| Crystal | Symmetry | System | expt. | Functional | Remark | Result |
|---|---|---|---|---|---|---|
| NaLi2Ac3Sb3H3 | R3 | - | - | r2SCAN | - | total (electronic + ionic) dielectric constant 22.7 |
| Au2InSb | R-3m, rhombohedral | under uniaxial strain of +0.8% in the [1-100] direction | - | HSE06 | - | mean density of states in a window of roughly ±0.2 eV centred on E_F 0.389 states/eV per atom; average v_F 12.20 10⁵ m/s; energy difference ΔE with respect to the unstrained lattice -0.061 meV/atom; σ_uniaxial (tensile > 0) -0.042 GPa |
| GaAlN2 | R3m | -1% biaxial strain in the (10-10) plane | - | HSE06 | - | calculated bandgap 3.98 eV |
| Zr2C | P-31m, trigonal | - | - | PBEsol | - | lowest Γ-point phonon frequency excluding acoustic modes (imaginary reported as negative) 71.50 cm⁻¹ |
| Al2SrTe4 | I422, tetragonal | - | - | LDA (VWN) | - | calculated lowest direct bandgap 1.503 eV |
| NiAs-type IrSb | - | - | - | PET-OMAD-S (machine-learned potential) | - | atomic volume 19.3 Å^3/atom |
| ordered CaSe0.25Te0.75 | Cmmm, orthorhombic | - | - | SevenNet-l3i5 (machine-learned potential) | - | bulk modulus 37 GPa |
| B20 NiSi | P213, cubic | (001)-plane biaxial strain: -3% | - | PBEsol | - | lowest Γ-point phonon frequency excluding acoustic modes (imaginary reported as negative) 89.00 cm⁻¹ |
| InZn2LiSe4 | I-42m, tetragonal | - | - | MACE-MPA-0 (machine-learned potential) | - | lowest Γ-point phonon frequency excluding acoustic modes (imaginary reported as negative) 63.83 cm⁻¹ |
| CuTi2Ge | P4/mmm, tetragonal | (001)-plane biaxial strain: -1% | - | HSEsol | - | mean density of states in a window of roughly ±0.2 eV centred on E_F 0.668 states/eV per atom; average v_F 3.494 10⁵ m/s; energy difference ΔE with respect to the unstrained lattice 1.821 meV/atom; average in-plane normal stress (+ tensile, − compressive) -1.805 GPa |
| Ga3La2Eu | P4/mmm, tetragonal | - | - | r2SCAN | - | c13 39.86 GPa; c33 68.81 GPa; c44 38.91 GPa; largest atomic spin magnetic moment 6.906 μB; Poisson's ratio (Hill) 0.265; v_L (polycrystal) 3.604 km s⁻¹ |
| MgCdSnS3 | P3m1 | +1% biaxial strain in the (11-20) plane, other dimensions held | - | r2SCAN | - | lowest Γ-point phonon frequency excluding acoustic modes (imaginary reported as negative) 47.53 cm⁻¹ |
| MgTiNi4 | F-43m | - | - | MACE-MPA-0 (machine-learned potential) | - | E_f -0.32 eV atom⁻¹ |
| PtGdInGe2 | I-4m2, tetragonal | - | - | PBEsol | - | lowest Γ-point phonon frequency excluding acoustic modes (imaginary reported as negative) 46.65 cm⁻¹ |
| AgYLaSr | P4mm, tetragonal | lattice fixed to that of CaLaYAg | - | PBEsol | - | ρ_0λ along c 20.02 10⁻¹⁶ Ω m² |
| InHg2AgS4 | I-42m, tetragonal | under uniaxial strain of +3% in the [001] direction | - | r2SCAN | without LO-TO splitting | maximum zone-center phonon frequency (no LO-TO splitting) 305 cm⁻¹ |
| Si3C | P-3m1, trigonal | under uniaxial strain of +3% in the [11-20] direction | - | PBEsol | without LO-TO splitting | maximum zone-center phonon frequency (no LO-TO splitting) 735 cm⁻¹ |
| Pt2Cu5Fe | I4/mmm, tetragonal | - | - | rev-vdW-DF2 | not the ground state | magnetic moment per atom 0.46 Bohr magnetons per atom |
| Au4Ti | I4/m, tetragonal | (110)-plane biaxial strain: +1.6% | - | EAM (force field) | without LO-TO splitting | maximum zone-center phonon frequency (no LO-TO splitting) 191 cm⁻¹ |
| AlGaLa | Amm2, orthorhombic | - | - | optB88-vdW | doubtful: it includes the strain energy of another functional's geometry | E_f -0.62 eV atom⁻¹ |
| WMnO4 | P-1, triclinic | - | WMnO4 (wolframite, monoclinic P2/c): ordered moment 4.5 μB (for Mn, 9 K, neutron diffraction) | PBEsol+SOC | not the ground state | largest atomic spin magnetic moment 4.368 μB; max. abs. orbital moment on a single atom 0.015 μB |
| Sc2O | P63mc | - | - | r2SCAN | - | lattice parameter a 3.218 Å; unit-cell parameter c 10.42 Å; density ρ 3.765 g cm⁻³; average nearest-neighbor distance 2.226 Å |
| AlInCu2SSe3 | P1, triclinic | - | - | r2SCAN | - | atomic volume 22.2 Å^3/atom |
| SnMg2Ca2Ge | Imma, orthorhombic | - | - | MACE-MPA-0 (machine-learned potential) | - | atomic volume 25.6 Å^3/atom |
| Sn2PbZnP3Sb | P1, triclinic | (100)-plane biaxial strain: -1% | - | PBEsol | - | atomic volume 26.5 Å^3/atom |
| HgMg2I4 | R-3m, rhombohedral | - | - | r2SCAN+rVV10 | - | directionally averaged hole effective mass (harmonic mean) 1.864 mₑ |
| GaLaSe2 | P21, monoclinic | P = 4 GPa | - | PBEsol | doubtful: the cells may differ in a second way, such as a distortion that only some of them made, so their differences needn't come from the stated change | lowest Γ-point phonon frequency excluding acoustic modes (imaginary reported as negative) 20.60 cm⁻¹ |
| MoHf3C4 | Pm-3m, cubic | - | - | PET-OMAD-S (machine-learned potential) | without LO-TO splitting | maximum zone-center phonon frequency (no LO-TO splitting) 586 cm⁻¹ |
| TaNiTi2 | P4/mmm | - | - | PBEsol | - | mean density of states in a window of roughly ±0.2 eV centred on E_F 0.916 states/eV per atom; average v_F 3.008 10⁵ m/s; modulus of rigidity (Hill average) 34.68 GPa; modulus of elasticity (Hill average) 97.10 GPa; c11 243.2 GPa; c12 110.3 GPa |
| In6PSb5 | C222, orthorhombic | P = 2 GPa | - | PBEsol | - | lowest Γ-point phonon frequency excluding acoustic modes (imaginary reported as negative) 31.91 cm⁻¹ |
| Al2In2P3Sb | R3m, rhombohedral | - | - | HSE06 | - | calculated lowest direct bandgap 1.144 eV; directionally averaged hole effective mass (harmonic mean) 0.254 mₑ; modulus of rigidity (Hill average) 37.16 GPa; modulus of elasticity (Hill average) 94.56 GPa; c11 125.0 GPa; c12 43.74 GPa |
| Cu3SrS2O2 | Amm2, orthorhombic | - | - | PBEsol | - | mean density of states in a window of roughly ±0.4 eV centred on E_F 0.322 states/eV per atom; highest Γ-point phonon frequency of the simulation cell 454.5 cm⁻¹ |